DFT results

| Formula | Space group | System | Method | Remark | Result | observed |
|---|---|---|---|---|---|---|
| SrAg2GaSn | I4mm, No. 107 | - | AM05 | - | volume per atom 23.1 Å³/atom | - |
| LiAs3O8 | C2/m, No. 12 | - | r²SCAN+rVV10 | - | electron effective mass 0.51 m_e | - |
| Cs2Li3At5 | C2/m | +3.6% biaxial strain in the (100) plane, other dimensions held | HSE06 | - | theoretical VBM–CBM gap 3.68 eV | - |
| β-MoB | Cmcm, No. 63 | (001) in-plane biaxial strain of -1.6% | HSE06 | - | density of electronic states g(E) within roughly 0.2 eV on either side of the Fermi level 0.324 states/eV per atom; mean magnitude of the group velocity on the Fermi surface 7.730 10⁵ m/s; strain energy 11.61 meV per atom; average in-plane stress (tensile positive) -11.80 GPa | - |
| Zr2Ir3Cd2 | R-3m | - | mBEEF | - | density of electronic states g(E) within roughly 0.2 eV on either side of the Fermi level 0.489 states/eV per atom | - |
| α-TiAu | - | applied [110]–[001] shear of +1.12% | r2SCAN | - | average nearest-neighbor distance 2.707 Å; shortest center-to-vertex distance in the Ti coordination polyhedron 2.707 Å; d_max from Ti to its first coordination shell 3.325 Å | - |
| HfZr3N | Pm-3m, No. 221 | - | PBEsol | without LO-TO splitting | highest Γ-point phonon frequency 503 cm-1 | - |
| Ge2SSe3 | Cm, No. 8 | - | r²SCAN+D3(BJ) | - | directionally averaged hole effective mass (harmonic mean) 1.573 m_e | - |
| CdHgZn2Se4 | P3m1, No. 156 | - | TM | - | enthalpy of formation -0.43 eV/atom | - |
| BaHfV2O8 | P-3m1, No. 164 | (10-10) in-plane biaxial strain of +1% | r2SCAN | - | volume per atom 16.8 Å³/atom | - |
| TaAsO5 | P4/nmm, No. 129 | - | PBEsol | - | enthalpy of formation -2.06 eV/atom | - |
| ZrTiHfN3 | Imm2, No. 44 | - | AM05 | - | theoretical VBM–CBM gap 0.00 eV | - |
| LaCuAs | P63/mmc | - | PET-MAD-S 1.6 (machine-learned potential) | - | C44 43.96 GPa; VRH Poisson's ratio 0.280; aggregate compressional wave velocity V_P 4.346 km/s; v_t (polycrystal) 2.403 km/s; Debye characteristic temperature from elastic data 287.0 K | - |
| CdZn3S4 | Amm2, No. 38 | (001) in-plane biaxial strain of +0.8% | r2SCAN | - | d_max from Cd to its first coordination shell 2.501 Å; out-of-plane strain normal to (001) -1.026 % | - |
| RuIn3 | P4_2/mnm, No. 136 | (110) in-plane biaxial strain of -1% | r2SCAN | - | out-of-plane strain normal to (110) 0.706 % | - |
| wurtzite CdS | - | ε_[0001] = -1%, uniaxial | r2SCAN | - | volume per atom 25.3 Å³/atom | unstrained CdS (P63mc): volume 25.12 Å³/atom (diffraction) |
| Y3Au2In | P4/mmm | - | HSEsol | - | theoretical VBM–CBM gap 0.00 eV | - |
| YAgO2 | C2/m, No. 12 | - | r²SCAN+D3(BJ)-ATM | - | enthalpy of formation -2.50 eV/atom | - |
| ScAu2Sb | I4/mmm | - | HSE06 | - | theoretical VBM–CBM gap 0.00 eV | - |
| Zr3TiPb2O4 | Amm2 | - | r2SCAN | - | enthalpy of formation -2.22 eV/atom | - |
| NaAlNH | P63mc | - | PET-OMat-S (machine-learned potential) | - | lowest ω_opt(Γ) (< 0 if imaginary) 104.2 cm-1 | - |
| MgNb2O6 | C2/m, No. 12 | - | PBEsol | - | Debye characteristic temperature from elastic data 460.8 K | - |
| Ti2GaN | R-3m, No. 166 | - | HSE06 | - | C13 94.80 GPa; C33 314.8 GPa; C44 98.09 GPa; VRH Poisson's ratio 0.234; aggregate compressional wave velocity V_P 7.460 km/s; v_t (polycrystal) 4.396 km/s | - |
| LuO | P6_3/mmc, No. 194 | - | LAK | - | volume per atom 13.5 Å³/atom | - |
| In2O3 | C2/m, No. 12 | same cell size and shape as Sc2O3 | PBEsol | without LO-TO splitting | highest Γ-point phonon frequency 739 cm-1 | In2O3 (Ia-3): highest zone-centre phonon 636 cm⁻¹ (at 10 K, by Raman spectroscopy, on a single crystal) |
| CsCl-type IrAl | - | (110) in-plane biaxial strain of +1.5% | PBEsol | - | volume per atom 13.6 Å³/atom | - |
| SnGe5 | Imm2 | +4.5% biaxial strain in the (010) plane | r2SCAN | - | d_max from Ge to its first coordination shell 2.689 Å; out-of-plane strain normal to (010) -1.680 % | - |
| BaCa3Zn2 | P4mm, No. 99 | - | r2SCAN | - | C44 12.63 GPa; VRH Poisson's ratio 0.233; aggregate compressional wave velocity V_P 3.602 km/s; v_t (polycrystal) 2.125 km/s; Debye characteristic temperature from elastic data 218.5 K | - |
| AuZnAl4 | I4_1/amd, No. 141 | - | r2SCAN | - | theoretical VBM–CBM gap 0.00 eV | - |
| RbBa2AgBr6 | R3, No. 146 | - | MACE-MPA-0 (machine-learned potential) | - | lowest ω_opt(Γ) (< 0 if imaginary) 28.98 cm-1 | - |
| Al4ZrSiO10 | Amm2, No. 38 | - | WC | doubtful: it includes the strain energy of another functional's geometry | enthalpy of formation -3.01 eV/atom | - |
| Ti5S2Se6Te2 | P3m1, No. 156 | (0001) in-plane biaxial strain of -1% | r²SCAN+rVV10 | - | volume per atom 22.3 Å³/atom | - |